DFT results

formula, symmetry, case, experiment, theory, remark, result
PdPt3Zn4, P4/mmm, in the PdAu3Zn4 lattice, -, r2SCAN+D3(BJ)-ATM+SOC, -, DOS within ~0.2 eV of EF 0.465 states/eV per atom
AuSiAs, R3m, "[11-20] axis strained by +3%, remaining dimensions unchanged", -, PBEsol, -, theoretical energy band gap 0.47 eV
Mg2Al2S2Se3, P-3m1, -3% uniaxial strain along [1-100], -, rVV10, -, theoretical energy band gap 1.07 eV
ZnAl2Se3S, Cm, -, -, PBEsol, -, CBM effective mass 0.23 m_e
K2LiAs, R3m, -, -, optB88-vdW, doubtful: it relaxed to a cell whose proportions differ from the given one's by over 8%, θD^el 232.0 K
InGaO3, Cmc21, +0.75% uniaxial strain along [100], -, HSE06+D3(BJ), -, lowest optical phonon frequency at Γ (imaginary shown as negative) 75.12 cm⁻¹
Lu2Hf2O5Se2, I4/mmm, -, -, MACE-MPA-0 (machine-learned potential), without LO-TO splitting, highest Γ-point phonon frequency 819 cm⁻¹
Mg4PdAu3Al2, C2, -, -, MACE-MPA-0 (machine-learned potential), -, heat of formation -0.52 eV/atom
Cu4SiGeS6, Cm, -, -, PET-OMat-S (machine-learned potential), -, lowest optical phonon frequency at Γ (imaginary shown as negative) 60.34 cm⁻¹
ordered In0.25Al0.75P, R3m, -, -, r2SCAN, without LO-TO splitting, highest Γ-point phonon frequency 466 cm⁻¹
As4Se3SBr4, Cm, -, -, LDA, -, volume per atom 24.3 Å3/atom
SiO2, C2, -1.6% (010) biaxial strain, unstrained SiO2 (P3221): volume = 13.03 Å³/atom (diffraction), HSE06, -, volume per atom 15.0 Å3/atom
H2Mg2O3, P-3m1, -, -, HSE06+D3(BJ), -, theoretical energy band gap 6.05 eV
trigonal BaSi2, P-3m1, -, -, PET-OMat-S (machine-learned potential), -, lowest optical phonon frequency at Γ (imaginary shown as negative) 134.4 cm⁻¹
WNi2, Immm, -, -, PET-OMAD-S (machine-learned potential), -, volume per atom 12.0 Å3/atom
Sr4O2SBr2, C2/m, -, -, LDA, doubtful: it includes the strain energy of another functional's geometry, heat of formation -2.63 eV/atom